## TaVPt6 (Cmmm), +2.4% biaxial strain in the (001) plane
PET-OMat-S (machine-learned potential) results
remark: without LO-TO splitting
maximum zone-center phonon frequency (no LO-TO splitting): 184 cm⁻¹

## CO2 (carbon dioxide) (C2/c, #15)
rVV10 results
remark: without LO-TO splitting
maximum zone-center phonon frequency (no LO-TO splitting): 2315 cm⁻¹
lab value: CO2 (alpha-CO2 (cubic), Pa-3): highest zone-centre phonon 2344 cm⁻¹ (film, 65 K, infrared transmission spectroscopy)

## Mo2Ti2V (R-3m, #166)
HSE06 results
remark: without LO-TO splitting
maximum zone-center phonon frequency (no LO-TO splitting): 264 cm⁻¹

## CdPbSe4Sn2 (C2/m, #12), (010) plane strained biaxially by -1.5%
r2SCAN results
remark: without LO-TO splitting
maximum zone-center phonon frequency (no LO-TO splitting): 158 cm⁻¹

## AlF6Y (Fm-3m, #225), (001) plane strained biaxially by +3%
r2SCAN results
remark: without LO-TO splitting
maximum zone-center phonon frequency (no LO-TO splitting): 620 cm⁻¹

## HfS3 (hafnium trisulfide) (P21/m, #11), +1.5% uniaxial strain parallel to [010]
HSE06+D3 results
remark: without LO-TO splitting
maximum zone-center phonon frequency (no LO-TO splitting): 554 cm⁻¹
lab value: unstrained HfS3 (P21/m): highest zone-centre phonon 524 cm⁻¹ (298 K, Ag mode, Raman)

## Mg4NiTl (I422, #97)
r2SCAN results
remark: without LO-TO splitting
maximum zone-center phonon frequency (no LO-TO splitting): 274 cm⁻¹

## Cu4LiRh (F-43m, #216)
PET-MAD-S 1.6 (machine-learned potential) results
remark: without LO-TO splitting
maximum zone-center phonon frequency (no LO-TO splitting): 384 cm⁻¹

## CaCuLa (Cmcm, #63)
HSE06 results
remark: without LO-TO splitting
maximum zone-center phonon frequency (no LO-TO splitting): 156 cm⁻¹

## ScNi4Pb (Cmmm)
BEEF-vdW results
remark: without LO-TO splitting
maximum zone-center phonon frequency (no LO-TO splitting): 310 cm⁻¹

## MoPtS2Se2 (P-6m2, #187)
BEEF-vdW results
remark: doubtful: it relaxed to a cell whose proportions differ from the given one's by over 8%; without LO-TO splitting
maximum zone-center phonon frequency (no LO-TO splitting): 328 cm⁻¹

## HfAl3 (Pm-3m), at 12 GPa
LDA results
remark: without LO-TO splitting
maximum zone-center phonon frequency (no LO-TO splitting): 375 cm⁻¹